Computed values

We ran PBEsol on Br₂ClIK₄ in I4̄ (under biaxial strain of +2.25% in the (001) plane, other dimensions fixed) (remark: without LO-TO splitting) and found that its maximum zone-center phonon frequency (no LO-TO splitting) is 130 cm⁻¹.

We ran PET-OMat-S (machine-learned potential) on MnSi2 in I4/mcm (remark: without LO-TO splitting) and found that its maximum zone-center phonon frequency (no LO-TO splitting) is 416 cm⁻¹.

We ran SCAN on CdPb₂SnTe₄ in P2/m and found that its enthalpy of formation is -0.3 eV/atom.

When GaAl2N3 in I4/mmm (at 20 GPa) is calculated with PET-MAD-S 1.6 (machine-learned potential), the V/N is 8 Å3/atom.

We ran LDA on BiF₆K₂Rb in R3 (+1% equibiaxial strain in (112̄0)) and found that its E_strained − E_unstrained is 0.402 meV per atom and its average in-plane normal stress (+ tensile, − compressive) is 0.315 GPa.

We ran r2SCAN on TaNb2Mo5 in I4/mmm (on the lattice of TaW2Mo5) and found that its mean density of states in a window of roughly ±0.2 eV centred on E_F is 0.470 states/eV per atom.

When Al₄AsP₃ in R3m is calculated with RS-DDH, the theoretical smallest valence-to-conduction band gap at the same k-point is 3.064 eV.

When HfNi₂Si₂ in I4/mmm is calculated with N12, the lowest optical phonon frequency at Γ (imaginary shown as negative) is 147.6 cm⁻¹.

We ran r2SCAN+D3(BJ) on HNSr in Pnma (remark: without LO-TO splitting) and found that its maximum zone-center phonon frequency (no LO-TO splitting) is 3330 cm⁻¹.

When O₂Sc₂Se in P3̄m1 ([0001] axis strained uniaxially by -3%) is calculated with HSE06, the theoretical bandgap is 2.4 eV.

We ran GFN1-xTB (tight binding) on anatase TiO2 in I41/amd (+2% biaxial strain in the (100) plane) and found that its V/N is 10 Å3/atom. Experimentally, unstrained TiO2 (I41/amd) has a volume of 11.36 Å³/atom (diffraction).

We ran HSE06 on CuGeIn₂Sr in I4mm and found that its V/N is 23 Å3/atom.

When S₃Ti in Cmcm is calculated with rVV10, the lattice constant a is 5.043 Å, the unit-cell edge length b is 17.81 Å, the unit-cell edge length c is 3.442 Å, the ρ is 3.095 g/cm3 and the average nearest-neighbor distance ⟨d_NN⟩ is 2.275 Å. In the lab, S3Ti (phase not stated) shows a density of 3.21 g/cm³ (powder, monoclinic).

We ran PET-OMat-S (machine-learned potential) on InAl2NAs2 in P3m1 (-0.5% biaxial strain in the (0001) plane) and found that its V/N is 21 Å3/atom.

When MoP in Fm-3m is calculated with r2SCAN, the V/N is 15 Å3/atom. Experiment gives MoP (P-6m2) a volume of 14.35 Å³/atom (diffraction).

When Cl₄PbSr in P4/mmm (at the lattice parameters of BaPbCl₄) is calculated with DD-RSH-CAM+SOC, the theoretical smallest valence-to-conduction band gap at the same k-point is 5.758 eV.

We ran PBEsol on Ga₂Ir₂MgY in P3̄m1 and found that its lowest optical phonon frequency at Γ (imaginary shown as negative) is 65.93 cm⁻¹, its basal-plane resistivity due to electron-phonon scattering at 300 K is 21.45 uOhm cm, its phonon-limited resistivity along the c axis at 300 K is 74.14 uOhm cm, its λ_e-ph is 0.375 and its mean free path of electrons at 300 K is 8.076 nm.

When CuInNi₂ in P4/mmm is calculated with HSE06 (remark: doubtful), the mean Fermi velocity ⟨v_F⟩ is 5.618 10⁵ m/s.

We ran LDA on CsN₃ in R3̄m and found that its average electron effective mass is 0.74 m_e.

When GeMg₂Se₄ in Fd3̄m (4.5 GPa) is calculated with PBEsol (remark: without LO-TO splitting), the maximum zone-center phonon frequency (no LO-TO splitting) is 339 cm⁻¹.

When Ir₄La₂NbTa₃ in C222 is calculated with SCAN (remark: doubtful: it includes the strain energy of another functional's geometry), the mixing energy relative to LaTa₂Ir₂ and LaNb₂Ir₂ in the I4/mmm structure is 0.420 meV per atom.

We ran r2SCAN+D3(BJ)-ATM on HgSe₂Zn in I4̄2d and found that its average electron effective mass is 0.05 m_e.

We ran r2SCAN on BaInPdZn₂ in I4mm (at the lattice parameters of BaPdInSn₂) and found that its average nearest-neighbor distance ⟨d_NN⟩ is 2.925 Å and its average distance from the Zn site to its 2 nearest neighbors is 2.697 Å.

When B3PAsSb in Cm is calculated with LDA (remark: doubtful: it includes the strain energy of another functional's geometry), the enthalpy of formation is 0.0 eV/atom.